First-principles data

Sb3AlN3P [P3m1] | SOGGA (remark: doubtful: it relaxed to a cell whose proportions differ from the given one's by over 8%) | density of electronic states g(E) within roughly 0.2 eV on either side of the Fermi level 0.301 states/eV per atom
LaCuN [P42/mmc] | BEEF-vdW | density of electronic states g(E) within roughly 0.2 eV on either side of the Fermi level 0.679 states/eV per atom
W3VCN [Imm2], +3% biaxial strain in the (010) plane, other dimensions held | rev-vdW-DF2 | density of electronic states g(E) within roughly 0.2 eV on either side of the Fermi level 0.443 states/eV per atom
Pt2Mo-type VNi2 [No. 71] | GGA-PBEsol | density of electronic states g(E) within roughly 0.2 eV on either side of the Fermi level 0.845 states/eV per atom | average Fermi velocity 3.529 10⁵ m/s | orientationally averaged unscreened plasma frequency 5.383 eV | (ρλ)_avg over directions 6.740 10⁻¹⁶ Ω m²
intermetallic CaZrPt2Sn [No. 119] | GGA-PBEsol | density of electronic states g(E) within roughly 0.2 eV on either side of the Fermi level 0.604 states/eV per atom | G_VRH 28.74 GPa | E_VRH 79.69 GPa | C11 133.9 GPa | C12 100.3 GPa | C13 101.4 GPa
Sc2BiO2 [I4/mmm] | DFT-LDA | density of electronic states g(E) within roughly 0.2 eV on either side of the Fermi level 0.116 states/eV per atom
intermetallic HfCuZn2 [No. 216] | HSE12 | density of electronic states g(E) within roughly 0.2 eV on either side of the Fermi level 0.254 states/eV per atom | average Fermi velocity 9.361 10⁵ m/s | G_VRH 46.61 GPa | E_VRH 123.5 GPa | C11 151.9 GPa | C12 99.73 GPa
Rh (rhodium metal) [No. 194], (0001) biaxial strain, ε = +2% | r2SCAN meta-GGA | density of electronic states g(E) within roughly 0.2 eV on either side of the Fermi level 1.530 states/eV per atom | average Fermi velocity 3.996 10⁵ m/s | orientationally averaged unscreened plasma frequency 7.868 eV | ωp (basal plane) 7.823 eV | intraband plasma frequency ωp (E ∥ c) 7.957 eV | (ρλ)_avg over directions 4.093 10⁻¹⁶ Ω m²; vs experiment: Rh (Fm-3m): product of resistivity and mean free path 4.5 10⁻¹⁶ Ω m² (film, by Fuchs' model, Fuchs-Sondheimer fit of resistivity against thickness); unstrained Rh (Fm-3m): plasma energy 5.19 eV (from infrared Drude fit, optical)
intermetallic CaLaAuCu [No. 216] | r2SCAN meta-GGA | density of electronic states g(E) within roughly 0.2 eV on either side of the Fermi level 0.677 states/eV per atom | average Fermi velocity 4.849 10⁵ m/s | G_VRH 23.30 GPa | E_VRH 61.84 GPa | C11 89.74 GPa | C12 44.42 GPa
Mn2B (dimanganese boride) [No. 140], (100) biaxial strain, ε = -1% | HSE06 hybrid DFT | density of electronic states g(E) within roughly 0.2 eV on either side of the Fermi level 0.435 states/eV per atom | strain energy per atom 3.314 meV per atom | average in-plane normal stress (+ tensile, − compressive) -6.549 GPa
Mg2Pd [I4/mmm] | HSE06 hybrid DFT | density of electronic states g(E) within roughly 0.2 eV on either side of the Fermi level 0.301 states/eV per atom | average Fermi velocity 10.23 10⁵ m/s
intermetallic Pt3CuAl2 [No. 156], (0001) plane strained biaxially by +3.6%, remaining dimensions unchanged | LDA (VWN) | density of electronic states g(E) within roughly 0.2 eV on either side of the Fermi level 0.515 states/eV per atom